Calculated properties

formula; space group; case; expt.; functional; result
ilmenite-type MnSnO3; -; -; a = 5.359, c = 14.505 Å (diffraction); r2SCAN meta-GGA; "lattice constant a 5.370 Å; lattice constant c 14.49 Å; density 6.101 g/cm³; mean distance to the nearest neighbour 2.062 Å"
neodymium iron antimonide Nd3Fe3Sb7; P63/m, #176; -; a = 13.18, c = 4.184 Å (293 K); GGA-PBE; "lattice constant a 13.30 Å; lattice constant c 4.208 Å"
ordered Ge0.5Si2.5N4; Pm, #6; (001) biaxial strain, ε = -3%; -; GGA-PBE; "lattice constant a 7.486 Å; lattice constant b 2.866 Å; lattice constant c 7.815 Å; density 3.666 g/cm³; mean distance to the nearest neighbour 1.730 Å; shortest distance from Si to its first shell of neighbours 1.711 Å"
O6 Si1 Sn1 W1; R3, #146; +1% axial strain in the [0001] direction; -; GGA-PBE; "lattice constant a 5.468 Å; lattice constant c 13.98 Å; density 5.870 g/cm³; mean distance to the nearest neighbour 1.859 Å; shortest distance from O to its first shell of neighbours 1.804 Å; longest distance from O to its first shell of neighbours 1.871 Å"
ordered AlP0.25Sb0.75; Pmm2, #25; (001) biaxial strain, ε = -1%; -; GGA-PBEsol; "lattice constant a 4.192 Å; lattice constant b 8.406 Å; lattice constant c 6.028 Å; density 3.941 g/cm³; mean distance to the nearest neighbour 2.518 Å; shortest distance from Sb to its first shell of neighbours 2.629 Å"
hafnium tantalum tungsten carbide Hf2Ta3WC6; Cm, #8; (001) biaxial strain, ε = +1%; -; GGA-PBE; "lattice constant a 14.04 Å; lattice constant b 3.224 Å; lattice constant c 6.343 Å; density 13.76 g/cm³; mean distance to the nearest neighbour 2.242 Å; shortest distance from Hf to its first shell of neighbours 2.258 Å"
Co-Pd compound Co3Pd; C2/m, #12; (001) biaxial strain, ε = -1.5%; -; GGA-PBEsol; "lattice constant a 8.661 Å; lattice constant b 5.024 Å; lattice constant c 4.399 Å; density 10.38 g/cm³; mean distance to the nearest neighbour 2.421 Å; shortest distance from Co to its first shell of neighbours 2.382 Å"
silver phosphide AgP2; P21/c, #14; -; a = 6.217, b = 5.059, c = 7.806 Å (on the paper's own axes), density = 5.01 g/cm³; GGA-PBEsol; "lattice constant a 6.140 Å; lattice constant b 5.020 Å; lattice constant c 7.759 Å; density 5.146 g/cm³; mean distance to the nearest neighbour 2.282 Å; β of the conventional cell 113.6 °"
bismuth titanium oxide Bi4Ti3O12; C2/m, #12; -; Bi4Ti3O12 (orthorhombic, Aea2): density = 7.85 g/cm³; GGA-PBE; "lattice constant a 5.548 Å; lattice constant b 5.449 Å; lattice constant c 16.99 Å; density 7.620 g/cm³; mean distance to the nearest neighbour 2.000 Å; β of the conventional cell 96.22 °"
LaVO3; Pm-3m; -; a = 3.91 Å (perovskite); GGA-PBEsol; "lattice constant a 3.842 Å; density 6.966 g/cm³; mean distance to the nearest neighbour 2.080 Å"
In4Te2SeS; P3m1; -; -; PBE+D3(BJ); "lattice constant a 4.147 Å; lattice constant c 16.96 Å; density 5.428 g/cm³; mean distance to the nearest neighbour 2.722 Å; shortest distance from S to its first shell of neighbours 2.603 Å; longest distance from S to its first shell of neighbours 2.603 Å"
vanadium molybdenum ruthenium boride V3MoRu2B; Fd-3m, #227; -; -; GGA-PBE; lattice constant a 11.46 Å
PbSi5Ge6; P3m1; +2% uniaxial strain along [0001]; -; GGA-PBE; "lattice constant a 4.015 Å; lattice constant c 20.53 Å; density 4.538 g/cm³; mean distance to the nearest neighbour 2.470 Å; shortest distance from Ge to its first shell of neighbours 2.427 Å; longest distance from Ge to its first shell of neighbours 2.846 Å"
ordered Sn0.25Ge0.25Si0.5O2; Imm2, #44; +1.5% axial strain in the [010] direction; -; r2SCAN meta-GGA; "lattice constant a 6.154 Å; lattice constant b 6.402 Å; lattice constant c 5.718 Å; density 5.535 g/cm³; mean distance to the nearest neighbour 1.801 Å; shortest distance from Ge to its first shell of neighbours 1.880 Å"
Hg1 N1 P1 Si1; P3m1, #156; -; -; GGA-PBE; "lattice constant a 3.638 Å; lattice constant c 6.192 Å; density 6.401 g/cm³; mean distance to the nearest neighbour 2.003 Å; shortest distance from N to its first shell of neighbours 1.677 Å; longest distance from N to its first shell of neighbours 1.677 Å"
In3Ga5Sb8; Pm; +1% uniaxial strain along [001]; -; GGA-PBE; "lattice constant a 7.802 Å; lattice constant b 4.503 Å; lattice constant c 15.10 Å; density 5.303 g/cm³; mean distance to the nearest neighbour 2.728 Å; shortest distance from Ga to its first shell of neighbours 2.676 Å"
HfCl4; P2/c; -; a = 6.327, b = 7.377, c = 6.2 Å (diffraction, on the paper's own axes), density = 3.9 g/cm³; PBE+D3(BJ); "lattice constant a 6.288 Å; lattice constant b 7.340 Å; lattice constant c 6.176 Å; density 3.942 g/cm³; mean distance to the nearest neighbour 2.384 Å; β of the conventional cell 108.8 °"
strontium titanium oxide SrTiO3; P4/mbm, #127; (110) biaxial strain, ε = -1.6%; unstrained SrTiO3 (tausonite, cubic perovskite, Pm-3m): density = 5.12 g/cm³; GGA-PBEsol; "lattice constant a 5.494 Å; lattice constant c 3.834 Å; density 5.269 g/cm³; mean distance to the nearest neighbour 2.086 Å; shortest distance from O to its first shell of neighbours 1.917 Å; longest distance from O to its first shell of neighbours 1.967 Å"
ordered PbZr0.5Ti0.5O3; P4mm, #99; -; -; r2SCAN meta-GGA; "lattice constant a 4.011 Å; density 7.893 g/cm³; mean distance to the nearest neighbour 2.070 Å"
Eu1 Ge1 O5 Zr1; P-1, #2; -; -; PBE+U; "lattice constant a 5.899 Å; lattice constant b 5.906 Å; lattice constant c 7.621 Å"
GaSc4Al2N7; I4mm; +0.75% biaxial strain in the (110) plane; -; GGA-PBE; "lattice constant a 3.133 Å; lattice constant c 30.41 Å; density 4.470 g/cm³; mean distance to the nearest neighbour 2.088 Å; shortest distance from N to its first shell of neighbours 1.975 Å; longest distance from N to its first shell of neighbours 2.387 Å"
scandium gallium nitride Sc2GaN3; C2/m, #12; -2% axial strain in the [100] direction; -; GGA-PBE; "lattice constant a 15.86 Å; lattice constant b 3.143 Å; lattice constant c 5.488 Å; density 5.129 g/cm³; mean distance to the nearest neighbour 2.170 Å; shortest distance from Ga to its first shell of neighbours 2.121 Å"
cadmium manganese telluride CdMnTe2; Cm, #8; -1.5% axial strain in the [010] direction; -; GGA-PBEsol; "lattice constant a 7.728 Å; lattice constant b 4.433 Å; lattice constant c 7.769 Å; density 5.604 g/cm³; mean distance to the nearest neighbour 2.695 Å; shortest distance from Cd to its first shell of neighbours 2.777 Å"
Ho-Co-Cd-Ga compound HoCoCd2Ga3; P-4m2, #115; (001) biaxial strain, ε = +3%; -; GGA-PBE; "lattice constant a 4.494 Å; lattice constant c 6.968 Å; density 7.762 g/cm³; mean distance to the nearest neighbour 2.751 Å; shortest distance from Cd to its first shell of neighbours 2.643 Å; longest distance from Cd to its first shell of neighbours 3.179 Å"